Simulation summary

## AgMgO2 (Cmmm, no. 65)
SevenNet-0 (machine-learned potential) results
cell volume per atom: 12 Å³/atom

## Y3As2PO12 (C222, no. 21)
r2SCAN results
E_f: -2.6 eV atom⁻¹

## BaSrAu6Ga4 (P6/mmm)
WC results
remark: doubtful
average DOS within approximately ±0.4 eV of the Fermi level: 0.455 states/eV per atom

## Be2MgZn5S8 (Amm2)
HSE06 results
mixing enthalpy with respect to I-42m BeZn3S4 and I-42m BeMg3S4: 0.773 meV/atom

## Sn6Au2NiPd (P21/c, no. 14)
PBEsol results
cell volume per atom: 21 Å³/atom

## Ag4NiSc5 (P4/mmm, no. 123)
PET-OMat-S (machine-learned potential) results
E_f: -0.3 eV atom⁻¹

## SnCs3PSe7 (P-1, no. 2), neutral V_Se (site 4 of 7), 24-atom cell, μi = μi(pure element)
r2SCAN results
remark: doubtful: it includes the strain energy of another functional's geometry
E_f: 0.8 eV

## Rb2HOBr(100) surface (P21/m, no. 11), d_slab = 13.1 Å
HSE06 results
theoretical electronic band gap: 4.5 eV

## CoOsBaO6 (P312, no. 149)
r2SCAN+rVV10 results
largest local magnetic moment (spin contribution): 0.530 μB

## double perovskite ScBa2SbO6, S_O, 1 of 24 replaced
RS-DDH results
theoretical largest spacing between adjacent energy levels near the Fermi level: 5.090 eV
theoretical energy gap between occupied and unoccupied states: 5.090 eV
observed: undoped ScBa2SbO6 (Fm-3m): band gap = 4.2 eV (powder, diffuse reflectance)

## GaIn3P3As (Amm2, no. 38), neutral Ga_As, 32 atoms per supercell
r2SCAN results
average outward relaxation of the first-neighbor shell around the defect: 0.007 Å
maximum displacement of a host atom from its unrelaxed position: 0.138 Å

## Pd2Ti3 (P4/mmm, no. 123)
MACE-MPA-0 (machine-learned potential) results
single-crystal elastic constant C44: 66.74 GPa
ν_VRH: 0.388
polycrystalline P-wave velocity: 5.156 km s⁻¹
aggregate shear-wave velocity VS: 2.209 km s⁻¹
Debye temperature (elastic): 295.2 K

## FeC6Sn2N6 (P-3), sheet, 1 layer
LDA results
remark: doubtful: the result may have an error that comes from the set-up or the analysis
average electron effective mass: 2.97 mₑ

## Ag3MnSe4 (I-42m, no. 121)
PBEsol results
average DOS within approximately ±0.4 eV of the Fermi level: 0.474 states/eV per atom
spin polarization P close to the Fermi level: 52.92 %
largest local magnetic moment (spin contribution): 2.374 μB

## NiCo3Fe4 (R-3m, no. 166), neutral V_Co (site 2 of 2), 32-atom cell, μi = μi(pure element)
r2SCAN results
E_f: 1.7 eV

## lanthanum indate (P63/mmc, no. 194), Ba_La, 1 of 6 replaced
optB88-vdW results
net μ_spin per cell: 0.947 μB
largest local magnetic moment (spin contribution): 0.060 μB

## iron tetranitride (P-1, no. 2), As_N (3-fold site), 1 of 28 replaced
PBEsol results
remark: doubtful: two programs disagree under PBEsol
spin polarization P close to the Fermi level: -3.43 %
net μ_spin per cell: 0.553 μB

## ZnCuF5 (C2/c, no. 15), neutral V_F (site 3 of 3), 28 atoms per supercell
r2SCAN results
remark: not the ground state
net μ_spin per cell: 7 μB
largest local magnetic moment (spin contribution): 1.183 μB

## Ti6CN2O3(100) surface (C2/m, no. 12), d_slab = 19.1 Å
PBEsol results
surface energy σ: 1.5 J/m^2

## Y2VO5 (C2/c), S substituting for O (site 2 of 5), 1 in 20
AM05+U results
net μ_spin per cell: 4 μB
largest local magnetic moment (spin contribution): 0.963 μB

## AgSrTeBr (P4/nmm, no. 129)
PBEsol results
cell volume per atom: 27 Å³/atom

## Al4ZnAg3Sr2 (C222, no. 21), Au_Ag (4-fold site), 1 of 9 replaced
r2SCAN+SOC results
remark: doubtful: it includes the strain energy of another functional's geometry
ΔE_sub: -1.1 eV

## Zn7S4Te3 (R3m, no. 160), Sb_Te (site 1 of 3), 1 of 9 replaced
LDA results
remark: doubtful: it includes the strain energy of another functional's geometry
ΔE_sub: 1.2 eV

## VTaN (P3m1, no. 156)
HSE06 results
average DOS within approximately ±0.2 eV of the Fermi level: 0.374 states/eV per atom
⟨vF⟩: 6.012 10⁵ m/s